| Formula | Symmetry | Case | measured | Theory | Remark | Volume [Å³ per atom] |
|---|---|---|---|---|---|---|
| Rb3K2CuAsP | #166 | R-3m ordered phase, 0% dissimilar pairs | - | r2SCAN meta-GGA | - | 31.8 |
| magnesium nickel palladium oxide (Mg2NiPdO6) | #146 | - | - | PET-OMat-S (machine-learned potential) | - | 10.2 |
| full-Heusler TiRu2Al | - | - | - | GGA-PBEsol | - | 13.7 |
| CeFeC2 | Cc | - | - | DFT-LDA | - | 12.0 |
| SrPb2SnTe3S | #6 | - | - | GGA-PBEsol | - | 32.1 |
| CaFeOS | #36 | - | CaFeOS (P63mc): volume 17.29 Å³/atom (293 K, diffraction) | GGA-PBEsol | - | 16.7 |
| MgHgS2 | C2/c | - | - | r2SCAN meta-GGA | - | 22.1 |
| Cu2MgGeSe4 | #82 | - | - | r2SCAN meta-GGA | - | 22.6 |
| lithium strontium tin selenide (Li2SrSnSe4) | #121 | - | - | GGA-PBEsol | - | 24.8 |
| niobium zirconium titanium oxide (NbZrTi2O8) | #89 | - | - | SevenNet-l3i5 (machine-learned potential) | - | 10.6 |
| Hf-Fe-Ni compound Hf3FeNi2 | #123 | - | - | PET-OMat-S (machine-learned potential) | - | 15.8 |
| NbMoWPt2Si6 | P1 | - | - | GGA-PBEsol | - | 14.3 |
| CeIr3B | Pm-3m | -0.8% biaxial strain in the (001) plane | - | MACE-MPA-0 (machine-learned potential) | - | 15.4 |
| hafnium zirconium molybdenum nitride (Hf2ZrMoN2) | #38 | - | - | GGA-PBEsol | - | 14.3 |
| C26H34N4 | #2 | at p = 1 GPa | C26H34N4 (P-1) at ambient pressure: volume 8.30 Å³/atom (173 K, diffraction) | rVV10 | doubtful: the cell isn't fully relaxed | 7.5 |
| ferroelectric LiTaO3 | #161 | - | volume 10.57 Å³/atom (293 K, diffraction) | r2SCAN-L | - | 10.5 |